{"compound": "marcasite-type FeSe2", "space_group": "Pnnm", "method": "LDA", "bulk modulus [GPa]": 150, "observed": "bulk modulus = 121.6 GPa (marcasite-type orthorhombic, single crystal, 300 K, single-crystal X-ray microdiffraction in diamond anvil cell)"}
{"compound": "AuBr", "system": "2D sheet, uniaxial strain of +1.5% in the sheet plane, transverse to the shortest primitive vector", "method": "PBEsol", "remark": "doubtful", "mean distance to the nearest neighbour [Å]": 2.488, "shortest distance from Br to its first shell of neighbours [Å]": 2.488, "longest distance from Br to its first shell of neighbours [Å]": 2.488, "transverse strain in the plane [%]": -1.060}
{"compound": "EuNd2FeGe2", "space_group": "Pnma", "method": "PBE+U", "volume [Å³ per atom]": 25.9}
{"compound": "cristobalite-type BAsO4", "system": "+2% [110] uniaxial strain", "method": "PBE", "remark": "without LO-TO splitting", "highest zone-center phonon [cm⁻¹]": 926}
{"compound": "B2NP", "space_group": "P3m1", "method": "PET-OMAD-S (machine-learned potential)", "elastic constant C44 [GPa]": 158.1}
{"compound": "Ba2SrPb3O9", "space_group": "Pm", "method": "PBEsol", "volume [Å³ per atom]": 15.6}
{"compound": "BN", "system": "sheet", "method": "PBE", "formation energy [eV per atom]": -1.29}
{"compound": "GaSiGe2", "space_group": "P1", "system": "P1 atomic arrangement with 50% mixed pairs", "method": "LDA", "energy relative to the P2 order [meV/atom]": -5.931}